Calculated properties

We ran DFT (PBE) on TiTaNb5Ru7 in Amm2 (-1% uniaxial strain along [100]) and found that its V/N is 15.8 Å³ per atom. When Na2Ta4O11 (R-3c) is measured, the volume is 11.99 Å³/atom (diffraction). We ran MACE-MPA-0 (machine-learned potential) on Na2Ta4O11 in R-3c and found that its V/N is 12.3 Å³ per atom. In experiments on BaSe (Fm-3m), the volume is 35.94 Å³/atom (diffraction). When rock-salt BaSe is calculated with SevenNet-0 (machine-learned potential), the V/N is 36.8 Å³ per atom. When MgAl2S4 (Pnma) is measured, the volume is 19.10 Å³/atom (diffraction). When spinel MgAl2S4 is calculated with DFT (PBEsol), the V/N is 18.7 Å³ per atom. When CoAg2Cu in P2/m (+1.6% biaxial strain in the (010) plane) is calculated with EAM (force field), the V/N is 14.9 Å³ per atom. When orthorhombic ordered Ba0.5Sr0.5TiO3 in Amm2 is calculated with DFT (PBEsol), the V/N is 12.2 Å³ per atom. Experimentally, unstrained CuGa2 (P4/mmm) has a volume of 15.59 Å³/atom (diffraction). When θ-CuGa2 in P4/mmm (+4.5% biaxial strain in the (001) plane) is calculated with DFT (PBEsol), the V/N is 16.0 Å³ per atom. We ran MACE-MPA-0 (machine-learned potential) on orthorhombic Cu3Zn in Pmmm and found that its V/N is 12.5 Å³ per atom. When trigonal Ba3HfTi2O9 in P-3m1 is calculated with MACE-MPA-0 (machine-learned potential), the V/N is 13.7 Å³ per atom. We ran DFT (PBEsol) on orthorhombic IrCu in Cmmm and found that its V/N is 13.2 Å³ per atom. When monoclinic ordered ZnSnP1.5As0.5 in C2 (-1% biaxial strain in the (010) plane) is calculated with DFT (PBE), the V/N is 24.0 Å³ per atom. We ran DFT (r2SCAN) on orthorhombic ordered Sn0.4Si0.1Ge0.5 in Imm2 (-1.5% biaxial strain in the (001) plane) and found that its V/N is 26.8 Å³ per atom. Experiment gives LiBeP (P4/nmm) a volume of 13.15 Å³/atom (diffraction). We ran DFT (PBE) on tetragonal LiBeP in P4/nmm and found that its V/N is 13.0 Å³ per atom. When cubic perovskite PbMoO3 in Pm-3m is calculated with PET-MAD-S 1.6 (machine-learned potential), the V/N is 12.7 Å³ per atom. We ran DFT (PBE) on rhombohedral ordered Si2.5Ge0.5C2 in R3m and found that its V/N is 12.2 Å³ per atom. We ran DFT (PBEsol) on monoclinic ordered CsAl0.5Ga0.5S2 in C2 (-1.2% biaxial strain in the (001) plane) and found that its V/N is 29.6 Å³ per atom.